Computed values

According to HSE06@PBE, Ge1 Hf1 O6 Zn2 [R3, #146] (at 4 GPa) has a theoretical electronic band gap of 5.12 eV.
At the MACE-MPA-0 (machine-learned potential) level, CuPt-ordered InGaSb2 [R3m] (at 8 GPa) shows a lowest ω_opt(Γ) (< 0 if imaginary) of 23.32 cm-1.
According to revPBE+D3(BJ), Br2 Ca4 N1 Sb1 [I-4m2, #119] has a directional harmonic mean hole mass ⟨1/mh*⟩⁻¹ of 0.924 m_e.
According to PBEsol, Fe3 Pt2 [P4/mmm, #123] (spins ferromagnetic) has a c13 of 182.6 GPa, a c33 of 287.1 GPa, a c44 of 121.7 GPa, a largest atomic spin magnetic moment of 2.949 Bohr magnetons, a νH of 0.311 and a longitudinal wave velocity of the polycrystalline aggregate of 4.885 km s⁻¹.
According to PBEsol, a sheet of SnHfS4 has an ionisation energy of 6.50 eV.
At the r²SCAN level, B1 SrO shows a mean atomic volume of 17.3 Å³/atom. Experiment gives it a volume of 14.99 Å³/atom (diffraction).
According to GFN1-xTB (tight binding), ordered In0.5Ga0.5N [P-4m2, #115] (-2% biaxial strain in the (001) plane) has a total energy per atom referenced to zero strain of 4.305 meV/atom and a half-trace of the in-plane stress tensor (compression negative) of -2.349 GPa.
At the LDA level, beta-CuI [P-3m1, #164] shows a formation enthalpy of -0.37 eV/atom. Measurements on CuI (F-43m) find a formation enthalpy of -67.8 kJ/mol (298.15 K).
At the PET-OMAD-S+D3(BJ) (machine-learned potential) level, AlB2N3 [Amm2] shows a mean atomic volume of 10.7 Å³/atom.
According to PET-OMAD-S (machine-learned potential), rutile GeO2 (+1.5% uniaxial strain along [001]) has a mean atomic volume of 9.5 Å³/atom. Experimentally, unstrained GeO2 (P42/mnm) has a volume of 9.26 Å³/atom (diffraction).
At the PBE level, Mo1 Ni1 Si1 [F-43m, #216] (on the lattice of TaNiSi) (remark: without LO-TO splitting) shows an ω_max(Γ) of 265 cm-1.
At the PBE level, Ge1 Sc2 Se1 Te3 [Imm2, #44] (remark: doubtful: the gap is so narrow that the bands may be inverted) shows a conduction-band effective mass of 0.37 m_e.
At the SevenNet-l3i5 (machine-learned potential) level, Bi1 Cs1 O6 Zr2 [P4/mmm, #123] shows a formation enthalpy of -2.40 eV/atom.
According to PBE, Co1 Li8 O6 [P63cm, #185] (-1% uniaxial strain along [0001]) has a largest atomic spin magnetic moment of 0.707 Bohr magnetons.
At the MACE-MPA-0 (machine-learned potential) level, fcc In shows an isotropic shear modulus μ (Hill approximation) of 3.28 GPa, a Young's modulus (Voigt–Reuss–Hill average) of 9.47 GPa, a c11 of 31.07 GPa, a c12 of 28.15 GPa and a c44 of 5.58 GPa. When In (I4/mmm) is measured, the Young's modulus is 10.49 GPa (293 K, annealed). When In (face-centred tetragonal, I4/mmm) is measured, the shear modulus is 3.73 GPa.
At the PET-MAD-S 1.6 (machine-learned potential) level, Ga1 P2 Sc1 [R-3m, #166] shows an isotropic shear modulus μ (Hill approximation) of 26.81 GPa, a Young's modulus (Voigt–Reuss–Hill average) of 73.90 GPa, a c11 of 159.0 GPa, a c12 of 72.86 GPa, a c13 of 67.07 GPa and a c33 of 180.9 GPa.